Ta<sub>4</sub>Mo<sub>3</sub> (R-3m) by PBEsol → volume 16.5 Å³/atom
Au<sub>6</sub>Cu<sub>3</sub>Ga<sub>2</sub> (P-1) by PBEsol → volume 15.3 Å³/atom
sulphur (S) (C222<sub>1</sub>) by r2SCAN+D3(BJ) (remark: doubtful: it relaxed to a cell whose proportions differ from the given one's by over 8%) → volume 24.5 Å³/atom; vs measured: S (Fddd): volume = 25.78 Å³/atom (diffraction)
SrNi<sub>2</sub>Si (Pmmn) by PBEsol → volume 18.0 Å³/atom
Ga<sub>2</sub>SeS (Pm) by rVV10 → volume 24.0 Å³/atom
Ti<sub>8</sub>CuNi<sub>2</sub>Pt (I4/mmm) by EAM (force field) → volume 15.8 Å³/atom
Nb<sub>4</sub>PdPt<sub>5</sub> (Cmmm) by r2SCAN → volume 16.0 Å³/atom
Ni<sub>2</sub>BiSbP<sub>2</sub> (P2<sub>1</sub>) by PET-OMat-S (machine-learned potential) → volume 17.5 Å³/atom
Zr<sub>3</sub>TiSe<sub>2</sub>Te<sub>6</sub> (P2/m) by rev-vdW-DF2 → volume 28.0 Å³/atom
Sc<sub>2</sub>Pd<sub>3</sub>Au<sub>4</sub> (C2/m) by PBEsol → volume 16.4 Å³/atom
MnPd<sub>2</sub>Pt<sub>2</sub>Zn<sub>3</sub> (Pmmm) by r2SCAN → volume 14.3 Å³/atom
PdAu4Ag4 (I4/mmm) by PBEsol → volume 16.5 Å³/atom
Ta<sub>2</sub>IrAl<sub>3</sub> (P6<sub>3</sub>/mmc) by PBEsol → volume 15.1 Å³/atom
CdZn<sub>2</sub>STe<sub>2</sub> (I-4m2) by PET-OMAD-S (machine-learned potential) → volume 26.7 Å³/atom
Pr<sub>2</sub>Ag<sub>2</sub>O<sub>5</sub> (C2/m) by SevenNet-0 (machine-learned potential) → volume 15.4 Å³/atom
NbPd<sub>3</sub> (P6<sub>3</sub>/mmc) by PBEsol → volume 15.0 Å³/atom; vs measured: NbPd3 (I4/mmm): volume = 14.90 Å³/atom (diffraction)
CsNa<sub>2</sub>AgO<sub>2</sub> (Fmmm) by HSE06 → volume 19.3 Å³/atom
Y<sub>3</sub>GaSi<sub>3</sub> (Imm2) by r2SCAN → volume 21.0 Å³/atom
AgAu<sub>3</sub>Cd<sub>2</sub>O<sub>8</sub> (P-1) by HSE06 → volume 12.7 Å³/atom
Zr<sub>4</sub>Cu<sub>3</sub>AuIn<sub>4</sub> (P-43m) by PBEsol → volume 20.0 Å³/atom
zinc-blende SiGe by PET-OMat-S (machine-learned potential) → volume 22.0 Å³/atom
MgHfTiO<sub>5</sub> (Cmc2<sub>1</sub>) by SevenNet-0 (machine-learned potential) → volume 12.6 Å³/atom
Y<sub>7</sub>Ir<sub>2</sub>Te<sub>2</sub> (Imm2) by MACE-MPA-0 (machine-learned potential) → volume 27.0 Å³/atom
Pd<sub>8</sub>In (I4/mmm) by HISS → volume 15.3 Å³/atom
NbW<sub>2</sub>Ta (Immm) by r2SCAN → volume 16.8 Å³/atom
Fe2NdSi2 (I4/mmm) by PBEsol → volume 14.8 Å³/atom
Fe<sub>2</sub>AgS<sub>3</sub> (P2<sub>1</sub>/c) by PBEsol (remark: doubtful) → volume 16.9 Å³/atom; vs measured: Fe2AgS3 (Cmce): volume = 20.36 Å³/atom (diffraction)
Pb6S5Te (P2/m) by PBEsol → volume 26.9 Å³/atom
TaCo<sub>6</sub>Si<sub>6</sub> (P6/mmm) by PBEsol → volume 11.4 Å³/atom
UMoB<sub>4</sub> (Cmmm) by PET-OMat-S (machine-learned potential) → volume 10.4 Å³/atom
TaPtSi (F-43m) by r2SCAN → volume 17.8 Å³/atom
Sn<sub>2</sub>HgS<sub>3</sub> (I4/mmm) by SevenNet-l3i5 (machine-learned potential) → volume 24.0 Å³/atom